DFT results

crystal, symmetry, functional, volume [Å^3/atom], lab value
WO3, P-3c1, r2SCAN, 14, WO3 (P21/c): volume = 13.22 Å³/atom (diffraction)
Li2Mg3Al2Te2Se5, P-3m1, r2SCAN, 24, -
Sc4MgCu4Zn, P4/m, r2SCAN, 17, -
CuAu7(SeO3)8, P-1, optB86b-vdW, 16, -
KBa2Bi5O12, P1, r2SCAN, 16, -
HfTaPb, P4/nmm, r2SCAN, 24, -
BaIn2O4, Fd-3m, HSE06, 16, BaIn2O4 (P21/c): volume = 14.68 Å³/atom (diffraction)
Sr3Pt2Sb2Cl2, R-3m, r2SCAN+rVV10, 27, -
orthorhombic BaI2, Pnma, HSE06, 43, volume = 42.18 Å³/atom (diffraction)
Na5La5V6O26, Pm, r2SCAN+U, 15, -
Mn6Ge, P-1, r2SCAN, 14, -
NiHfF7, P21, r2SCAN+rVV10, 12, -